Simulation summary

## Bi$_{3}$SbTe$_{6}$ [Cm], two-dimensional crystal, 2 layers thick
PBE+D3(BJ) results
cleaving energy: 0.5 J m-2

## manganese aluminum germanide (MnAlGe), thin (100)-oriented layer, roughly 10 Å in thickness, outermost Mn sites occupied by Na
PBE results
total magnetic moment per atom: 0.5 μ_B/atom

## indium monosulfide (InS), germanium atom occupying an indium lattice site in a sheet, 12.5% Ge-doped
PBEsol results
remark: doubtful
E$_{vac}$ − E$_{F}$: 4.6 eV

## zinc-blende SiGe [F-43m], (110)-oriented surface, d$_{slab}$ = 9.9 Å, hydrogen termination
SevenNet-0 (machine-learned potential) results
excess energy per unit surface area vs. the bulk and free H$_{2}$ molecules: 0.138 J m-2

## Ga$_{2}$AlP$_{2}$As [P3m1], tin atom occupying a phosphorus lattice site (next to 1 Al and 3 Ga), 12.5% Sn-doped
WC results
theoretical largest eigenvalue gap in the neighborhood of the Fermi level: 0.427 eV
theoretical energy gap between occupied and unoccupied states: 0.000 eV

## MoRe$_{2}$Se$_{4}$ [P1], tungsten atom occupying a rhenium lattice site (site 2 of 4), 1 of 8 replaced
r²SCAN results
cell parameter a: 6.752 Å
unit-cell parameter b: 6.741 Å
c: 6.721 Å
average distance from the impurity site to the 9 nearest atoms: 2.625 Å
ΔV/V (per-atom volumes): 0.383 %

## ordered In0.25Ga0.25Al0.5N [Pm], neutral O in an interstitial position, 32 atoms per supercell
PBE results
theoretical largest eigenvalue gap in the neighborhood of the Fermi level: 1.687 eV
theoretical energy gap between occupied and unoccupied states: 1.687 eV

## Ga8Te3SeS4, sheet
PBE results
hole conductivity effective mass (directional harmonic mean): 0.197 m_0

## Al$_{3}$P$_{2}$As [I-4m2], (100)-oriented surface, film thickness 9.9 Å
PET-OMat-S (machine-learned potential) results
specific surface energy: 0.8 J m-2

## wurtzite magnesium oxide [P6$_{3}$mc], (11-20)-oriented surface, film thickness 5.0 Å
HSE06@PBE results
theoretical bandgap energy: 4.4 eV
expt.: bulk MgO (Fm-3m): band gap 7.8 eV

## CoCu$_{3}$Al$_{2}$ [R-3m]
PBEsol results
cell volume per atom: 14 A^3/atom

## MgMnMo$_{2}$N$_{4}$ [P-3m1]
PBEsol results
cell parameter a: 2.856 Å
c: 10.60 Å

## Co$_{3}$Mn [Pm-3m], (111)-oriented surface, film thickness 3.9 Å
PBEsol results
remark: doubtful
specific surface energy: 2.8 J m-2

## BeSnAs$_{2}$ [R3m]
MACE-MPA-0+D3(BJ) (machine-learned potential) results
Voigt–Reuss–Hill shear modulus: 30.63 GPa
Hill-averaged Young's modulus: 80.27 GPa
elastic stiffness coefficient c$_{11}$: 121.4 GPa
elastic stiffness coefficient c$_{12}$: 51.39 GPa
elastic stiffness coefficient c$_{13}$: 38.27 GPa
elastic stiffness coefficient c$_{33}$: 136.0 GPa

## Co3NiSi8 [Pmmm], Pt substituting for Co (site 2 of 2), 1 in 6
revTPSS results
N(E) within ~0.4 eV of E$_{F}$: 0.219 states/eV per atom

## RhCo, (100) film, about 8 Å thick ({0001} on the underlying hexagonal axes), with Ru for the outermost Co
PBEsol results
nearest-neighbor distance averaged over all atoms: 2.530 Å
thickness between the outermost atoms: 6.378 Å
distance from a substituted site to the nearest host atom in the film: 2.503 Å